Compound & Symmetry & Method & Elastic constant C44 [GPa] & Poisson's ratio (Hill average) & Longitudinal speed of sound in a polycrystal [km/s] & Transverse speed of sound in a polycrystal [km/s] & Elastic Debye temperature [K] & experimental value \\
\hline
hcp Fe & - & SevenNet-0 (machine-learned potential) & 93.35 & 0.322 & 5.410 & 2.774 & 425.8 & Fe (Im-3m): longitudinal speed of sound 5.85 km/s (293 K, isotropic solid), transverse speed of sound 3.2 km/s (isotropic average), Debye temperature 472 K (single crystal, from elastic constants, from low-temperature single-crystal elastic constants); Fe (bcc, Im-3m): Poisson's ratio 0.293 \\
RbAlBiH & R3m & PET-OMAD-S (machine-learned potential) & 9.90 & 0.270 & 2.884 & 1.619 & 176.0 & - \\
YHfSb & P4/nmm & PET-MAD-S 1.6 (machine-learned potential) & 37.88 & 0.293 & 3.839 & 2.077 & 235.6 & - \\
Ca$_2$Li$_5$Al$_2$ & P4/mmm & PET-OMAD-S (machine-learned potential) & 9.77 & 0.311 & 5.132 & 2.688 & 316.4 & - \\